Calculated properties

crystal & space group & theory & remark & highest phonon wavenumber at q = 0 (without LO–TO splitting) [cm⁻¹] & expt. \\
\hline
tetragonal barium titanium oxide & - & DFT-PBEsol & without LO-TO splitting & 519 & highest zone-centre phonon 519 cm⁻¹ (polycrystal, Raman) \\
Zn3PtSn8 & Pm-3m & HISS & without LO-TO splitting & 152 & - \\